DFT results

PBEsol gives SrPd2Al in Pmmn a θ<sub>D</sub> from elastic constants of 238.6 K.

PBEsol gives LaHf2CoIr in Cmcm a θ<sub>D</sub> from elastic constants of 207.3 K.

LDA predicts that CuAu-ordered copper thiogallate has a θ<sub>D</sub> from elastic constants of 377.0 K. Experiment gives CuGaS2 (I-42d) a Debye temperature of 356 K (T to 0 K limit).

GAM predicts that Ca<sub>2</sub>ZnO<sub>2</sub>ClBr in I4mm has a θ<sub>D</sub> from elastic constants of 296.2 K.

PET-OMAD-S (machine-learned potential) predicts that In<sub>2</sub>GaAs<sub>2</sub>P in Cm has a θ<sub>D</sub> from elastic constants of 268.7 K.

r2SCAN gives Hf2CN4 in P-3m1 a θ<sub>D</sub> from elastic constants of 288.6 K.

PBEsol gives Zr<sub>2</sub>Pt<sub>2</sub>GePb in R3m a θ<sub>D</sub> from elastic constants of 280.2 K.

PBEsol predicts that KAgZn3SO3 in Cm has a θ<sub>D</sub> from elastic constants of 269.0 K.

PBEsol gives CuInSiO<sub>4</sub> in Imma a θ<sub>D</sub> from elastic constants of 441.3 K.

PBEsol gives ScSi<sub>2</sub>NbO<sub>8</sub> in I-4m2 a θ<sub>D</sub> from elastic constants of 756.0 K.

PBEsol predicts that WTi<sub>3</sub>Si<sub>2</sub>Ge<sub>2</sub> in Pmmm has a θ<sub>D</sub> from elastic constants of 392.1 K.

PET-OMat-S (machine-learned potential) gives the Zr-Au-Ga compound ZrAuGa in P6<sub>3</sub>/mmc a θ<sub>D</sub> from elastic constants of 264.8 K.

PBEsol gives Cs<sub>2</sub>HgGeS<sub>4</sub> in C2 a θ<sub>D</sub> from elastic constants of 139.7 K.

HSE06 gives Ti2ZnGa in P4/mmm a θ<sub>D</sub> from elastic constants of 413.8 K.

PBEsol predicts that NaPtPS4 in I4/mcm has a θ<sub>D</sub> from elastic constants of 215.6 K.

r2SCAN predicts that hexagonal molybdenum monophosphide has a θ<sub>D</sub> from elastic constants of 607.1 K. Experiment gives it a Debye temperature of 573 K (hexagonal WC-type, single crystal, calorimetric, specific heat).

r2SCAN predicts that calcium lead titanium oxide (CaPbTi<sub>2</sub>O<sub>6</sub>) in Amm2 has a θ<sub>D</sub> from elastic constants of 419.6 K.

PBEsol predicts that magnesium scandium tantalum oxide (Mg<sub>2</sub>ScTaO<sub>6</sub>) in R3 has a θ<sub>D</sub> from elastic constants of 592.2 K.

PBEsol predicts that hafnium ruthenium antimonide (HfRu<sub>2</sub>Sb) in P4/mmm has a θ<sub>D</sub> from elastic constants of 342.2 K.

PBEsol predicts that cesium sodium cadmium telluride (CsNaCdTe<sub>2</sub>) in I-4m2 has a θ<sub>D</sub> from elastic constants of 146.6 K.

LDA predicts that CaPbSeO<sub>6</sub> in P312 has a θ<sub>D</sub> from elastic constants of 414.6 K.

HSE06 gives the Mg-Y-Ag compound MgY<sub>2</sub>Ag in P4/mmm a θ<sub>D</sub> from elastic constants of 271.4 K.

r2SCAN gives InPS<sub>2</sub>Se<sub>2</sub> in P1 a θ<sub>D</sub> from elastic constants of 199.3 K.

PBEsol gives NaMgBO<sub>3</sub> in P-1 a θ<sub>D</sub> from elastic constants of 587.6 K.